Computed values

Formula & Symmetry & System & Theory & Result & lab value \\
\hline
La2MgGeO6 & R-3 & - & r2SCAN & volume 11.7 Å³ per atom & - \\
CoPt8 & I4/mmm & - & r2SCAN & magnetic moment 0.48 μB per atom & - \\
Al$_2$H$_6$B$_3$C$_3$P$_5$O$_{20}$ & Cc & - & HSE06 & formation energy -1.99 eV per atom & - \\
CaC2 & P-3m1 & - & r2SCAN+rVV10 & calculated band gap 0.00 eV & - \\
AlBaGaMg$_2$N$_4$ & P2/m & - & an estimate of Ce³⁺'s light (PBEsol ΔSCF and a learned potential's force constants) & estimated Stokes shift of Ce³⁺ 0.09 eV; estimated width of each of Ce³⁺'s two emission bands at 300 K 131 meV & - \\
β-TeO2 & Pbca & - & r2SCAN & volume 16.1 Å³ per atom & volume 15.36 Å³/atom (diffraction) \\
FNTh & R$\bar{3}$m & - & r2SCAN+rVV10 & formation energy -3.15 eV per atom & - \\
NaLiSnTe2 & Pnma & interstitial H & r2SCAN+rVV10, against HSE06's band edges & defect's donor level, below the conduction-band bottom 0.85 eV; defect's acceptor level, above the valence-band top 0.73 eV; defect's deepest level, from the nearer band edge 0.73 eV; formation energy of interstitial H⁺ at the valence-band top 1.04 eV & - \\